DFT results

When methyl cyanide (No. 14) (under 1.5 GPa pressure) is calculated with HSE06+D3(BJ), the lowest zone-center optical phonon frequency (negative if imaginary) is 89.54 1/cm.
When In2GaSe2S (P3m1) (at 0.5 GPa) is calculated with rev-vdW-DF2, the harmonic mean of the directional hole effective masses is 0.116 m0.
We ran DFT-PBEsol on Co2Pt3Ni2 (I4mm) (+2.4% uniaxial strain along [110], other dimensions held) and found that its electronic DOS in a window of about ±0.2 eV centered on the Fermi energy is 1.181 states/eV per atom, its DOS spin polarization near EF is -61.50 %, its maximum spin magnetic moment on a single atom is 1.964 μB, its strain-induced change in total energy is 8.054 meV per atom and its uniaxial stress (tension positive) is 8.291 GPa.
When C4H4Cl2HgN2 (No. 15) is calculated with HSE06+D3(BJ), the average volume per atom is 13.0 Å^3/atom.
We ran DFT-r2SCAN on NbV2Pb6 (C222) and found that its formation energy per atom is 0.36 eV per atom.
When Rh8Al5Ga3 (No. 146) is calculated with DFT-PBEsol, the bulk elastic modulus is 196 GPa.
When In5GaAs2Sb4 (No. 8) is calculated with DFT-PBEsol, the formation energy per atom is -0.10 eV per atom.
We ran DFT-PBEsol on sodium diselenide (No. 64) and found that its mass density is 3.620 g cm⁻³, its mean distance to the closest neighbouring atom is 2.732 Å, its cell parameter a is 8.168 Å, its lattice constant b is 8.614 Å, its lattice parameter c is 5.317 Å and its average distance from the Se site to its first coordination shell is 2.500 Å. In the lab, NaSe (Li2O2 type, P63/mmc) shows a density of 3.35 g/cm³.
When FeGaO4 (No. 109) ((001) plane strained biaxially by +1.6%, remaining dimensions unchanged) is calculated with DFT-PBEsol, the electronic DOS in a window of about ±0.4 eV centered on the Fermi energy is 0.344 states/eV per atom, the maximum spin magnetic moment on a single atom is 2.032 μB, the strain-induced change in total energy is 6.380 meV per atom and the average in-plane normal stress (+ tensile, − compressive) is 6.421 GPa.
We ran HSE06+D3 on chloranil (C6Cl4O2) ((001)-plane biaxial strain: -0.75%) and found that its cell parameter a is 8.630 Å, its lattice constant b is 5.794 Å, its lattice parameter c is 8.767 Å, its mass density is 1.934 g cm⁻³, its mean distance to the closest neighbouring atom is 1.413 Å and its smallest first-neighbour distance of oxygen is 1.212 Å. Experimentally, C6Cl4O2 (P21/c) has a = 8.575, b = 5.69, c = 8.7 Å (single crystal, 100 K, single-crystal X-ray diffraction, on the paper's own axes).
We ran GLLB-SC on CuAlSSe (I212121) (+3% biaxial strain in the (010) plane) and found that its calculated Eg (direct) is 2.941 eV.
When Ti3NbAl8 (No. 8) (uniaxial [010] strain of -1%) is calculated with DFT-r2SCAN, the maximum first-shell Ti–neighbour separation r_max is 3.045 Å and the mean strain normal to the load axis is 0.265 %.
We ran DFT-r2SCAN on bismuth trisulfide (No. 11) and found that its mass density is 5.836 g cm⁻³, its mean distance to the closest neighbouring atom is 2.701 Å, its cell parameter a is 7.371 Å, its lattice constant b is 4.037 Å, its lattice parameter c is 9.840 Å and its interaxial angle β in the conventional cell is 92.19 degrees. Experimentally, Bi2S3 (bismuthinite, stibnite type, Pnma) has a density of 6.8081 g/cm³ (299 K, X-ray diffraction).
When Pb4SnSe2Te3 (R3m) is calculated with TASK, the harmonic mean of the directional hole effective masses is 0.211 m0.
We ran vdW-DF3-opt1 on AsSb (No. 225) (remark: doubtful: it includes the strain energy of another functional's geometry) and found that its ΔE relative to C2/m is 36.36 meV per atom.
We ran MACE-MPA-0 (machine-learned potential) on SiO2 (I41/amd) (+0.5% uniaxial strain along [100]) and found that its strain-induced change in total energy is 0.182 meV per atom and its uniaxial stress (tension positive) is 0.575 GPa.